nickel gallium arsenide (Ni₈GaAs₂) (Immm, no. 71), (011) facet, no spin / r2SCAN+rVV10 / work function: 4.7 eV
hafnium niobium carbide (Hf₅NbC₆) (C2/m, no. 12) / r2SCAN / magnetic moment: 0.0 μB per atom
Ba3Hg8Sn3 (Immm) / r2SCAN / formation energy: -0.4 eV per atom
C49 zirconium disilicide / PBEsol / volume: 16 Å³ per atom; vs lab value: volume 16.71 Å³/atom (diffraction)
ZnGa₂SiN₄ (I4̄2m, no. 121) / HSE06 / theoretical band gap: 3.9 eV
calcium metaniobate (CaNb₂O₆) (Fm3̄m, no. 225) / r2SCAN+rVV10 / magnetic moment: 0.0 μB per atom
barium tetratitanate (BaTi₄O₉) (Pmmn, no. 59), aluminum interstitial (Alᵢ) / r2SCAN, against HSE06's band edges / defect's deepest level, from the nearer band edge: 0.63 eV
orthorhombic BaCu₂S₂ / r2SCAN / density: 5.68 g/cm³ / energy above competing phases: 10 meV/atom / cohesive energy: 4.26 eV/atom
Mn-Co-Ga compound Mn₅Co₆Ga (Cmmm, no. 65) / r2SCAN / bulk modulus: 202 GPa
BaCaSn2 (Pmmn) / r2SCAN / volume: 35 Å³ per atom
dysprosium chromium oxide (Dy₃CrO₆) (R3̄, no. 148) / r2SCAN / volume: 13 Å³ per atom
Zr4CN (Imma) / PBEsol / volume: 16 Å³ per atom